Computed values

compound & space group & case & method & remark & result & measured \\
\hline
cubic CaAuBi & - & - & DFT (LDA) & - & density of states within about 0.4 eV of the Fermi level 0.147 states/eV per atom & - \\
BaHf2O5 & C2/m, #12 & point defect P_O (site 5 of 8), 1 out of 30 & DFT-PBEsol & - & net spin moment of the cell 1 μB; largest spin moment on one atom 0.471 μB & - \\
HfTa3Si2 & Fmm2, #42 & point defect V_Si^{×}, 36 atoms/cell & r2SCAN+SOC & - & density of states within about 0.4 eV of the Fermi level 0.574 states/eV per atom & - \\
Y5Sn3 & P63/mcm, #193 & - & DFT (r2SCAN) & - & density of states within about 0.4 eV of the Fermi level 0.583 states/eV per atom & - \\
YAgIn5 & P4/mmm & - & hybrid DFT (HSE06) & - & density of states within about 0.4 eV of the Fermi level 0.367 states/eV per atom & - \\
Bi3SeS3 & P21/m & - & HSEsol & - & calculated band gap 0.00 eV & - \\
4H-Ag & P63/mmc, #194 & - & DFT (r2SCAN) & - & lattice constant a 2.902 Å; lattice constant c 9.499 Å & a = 2.886, c = 10 Å (diffraction) \\
CsNa2H3 & Immm, #71 & (100)-oriented surface, t_film = 8.2 Å & HSEsol & - & calculated smallest direct gap 3.748 eV & - \\
Ba5ZnIn2 & - & (010) film, about 7 Å thick (on the ordered crystal's own axes), with La for the outermost Ba & hybrid DFT (HSE06) & - & calculated band gap 0.00 eV & - \\
HfZrMoIr & F-43m, #216 & - & DFT (r2SCAN) & - & density of states within about 0.4 eV of the Fermi level 0.802 states/eV per atom & - \\
Sr2Ca & I4/mmm, #139 & (110)-oriented surface, t_film = 11.6 Å & DFT (r2SCAN) & - & surface energy 0.39 J/m2 & - \\
SrCl4 & P-1 & (100) surface, 20.3 Å film & DFT-PBEsol & - & electron affinity 4.75 eV & - \\
K2HfHF5 & Amm2 & - & DFT (r2SCAN) & doubtful & hole mass (harmonic mean over directions) 7.952 m_e & - \\
Li4SrBi2 & R-3m, #166 & (11-20)-oriented surface, t_film = 9.5 Å & DFT (r2SCAN) & - & electron affinity 2.76 eV & - \\
Mg2SiO4 & Fd-3m & In substituting for Mg, 1 in 16 & DFT-PBEsol & doubtful & net spin moment of the cell 0.481 μB; largest spin moment on one atom 0.098 μB & - \\
Ni2AuSn & I4/mmm, #139 & (101)-oriented surface, t_film = 4.4 Å & DFT-PBEsol & - & surface energy 1.17 J/m2 & - \\